Computed values

Within WC, GeSi3O8 [C2] is found to have a calculated band gap of 4.7 eV.

Within HSE06@PBE, ordered Hf0.75Zr0.25O2 [Amm2] is found to have a calculated band gap of 6.4 eV.

Within PBE+D3(BJ), lead tin arsenide (PbSnAs2) [R3m] (at a pressure of 2 GPa) is found to have a calculated band gap of 0.0 eV.

In3AlP2Sb2 [Amm2] was studied in WC, where its calculated band gap equals 0.0 eV.

A nanosheet of tin oxide (SnO) was studied in PBE, where its calculated band gap equals 3.0 eV.

ordered In0.5Al0.5P [P-4m2] (-0.5% uniaxial deformation along [110]) was studied in HSE06, where its calculated band gap equals 2.3 eV. Experiment gives In0.5Al0.5P (zincblende random alloy, F-43m) a smallest direct gap of 2.6 eV (film, low-temperature optical absorption).

Within GW (G0W0@PBEsol), LiAlH4 [I41/a] (+2% uniaxial strain along [001]) is found to have a calculated band gap of 5.5 eV.

Within PBEsol, Fe5Ni3 [C2] (-3% uniaxial strain along [010]) is found to have a calculated band gap of 0.0 eV.

AgTaO3 [Pm-3m] (+3% biaxial strain in the (001) plane) was studied in GW (G0W0@PBE), where its calculated band gap equals 2.4 eV.

Within r²SCAN+rVV10, Ir2B3C [Pmn2_1] is found to have a calculated band gap of 0.0 eV.

Within HSE06, strontium titanium oxide (SrTiO3) [R3m] is found to have a calculated band gap of 3.6 eV. Experiment gives SrTiO3 (perovskite) a band gap of 3.2 eV (indirect, approximate).

Within LAK, SnCO4 [Cc] is found to have a calculated band gap of 3.0 eV.

Ni2Al5 [R-3m] was studied in PBE, where its calculated band gap equals 0.0 eV.

Within r²SCAN+rVV10, trigonal Se [P3221] is found to have a calculated band gap of 1.1 eV. When Se (P3221) is measured, the band gap is 1.8 eV (grey (trigonal)).

Within vdW-DF-cx, intermetallic Ir3Cu3Al2 [R-3m] is found to have a calculated band gap of 0.0 eV.

Within HSEsol, Ba2ZrTiO6 [Amm2] (-1% biaxial strain in the (100) plane) is found to have a calculated band gap of 4.2 eV. Experiment gives unstrained Ba2ZrTiO6 (alloy, Pm-3m) a band gap of 3.3 eV (diffuse reflectance).